Calculated properties

NiCoMo2 [#47] | DFT-r2SCAN | density of electronic states g(E) within roughly 0.2 eV on either side of the Fermi level 0.783 states/eV per atom | mean magnitude of the group velocity on the Fermi surface 3.594 10⁵ m/s
Mo2HfN3 [#12], C2/m ordering, 33% unlike pairs | DFT-PBEsol | cell length a 12.49 angstrom | cell length b 2.919 angstrom | cell length c 7.563 angstrom | density ρ 10.99 g/cc | mean nearest-neighbour distance 2.173 angstrom | lattice parameter β (conventional cell) 115.3 degrees
Mo2W3 [#69], (001)-plane biaxial strain: +1% | DFT-PBEsol | maximum first-shell W–neighbour separation r_max 2.752 angstrom | lattice strain Δd/d_0 of the (001) planes -0.840 %
TiZrS4 [#164] | PBE+D3(BJ) | elastic stiffness c44 15.95 GPa | ν (Hill average) 0.198
Ti2ZrN3 [#12], (010)-plane biaxial strain: -1.2% | DFT-PBEsol | calculated band gap 0.00 eV
Heusler MnPd2Sb [Fm-3m], +1.6% uniaxial strain along [001] | DFT-PBEsol | V/N 16.1 Å³ per atom [observed: unstrained MnPd2Sb (Fm-3m): volume 16.48 Å³/atom (diffraction)]
HfScH4 [#166] | PET-MAD-S 1.6 (machine-learned potential) | V/N 8.8 Å³ per atom
V2AlC MAX phase [P63/mmc], +3% uniaxial strain along [0001], other dimensions held | DFT-r2SCAN | density of electronic states g(E) within roughly 0.2 eV on either side of the Fermi level 0.562 states/eV per atom | strain energy E_s 11.04 meV/atom | axial stress under uniaxial loading (tensile positive) 9.658 GPa
SiGe [P63/mmc] | SevenNet-l3i5 (machine-learned potential) | V/N 18.2 Å³ per atom
GaInSSe [#160], uniaxial strain ∥ [11-20]: -1.5% | r2SCAN+D3(BJ) | average strain perpendicular to the loading direction 0.399 %
Ag4OS [#215] | DFT-PBEsol | electron effective mass 0.39 m_e
SnZrBa2O6 [#123], (100)-plane biaxial strain: +1.5% | DFT-PBEsol (remark: without LO-TO splitting) | ω_max(Γ) 655 cm^-1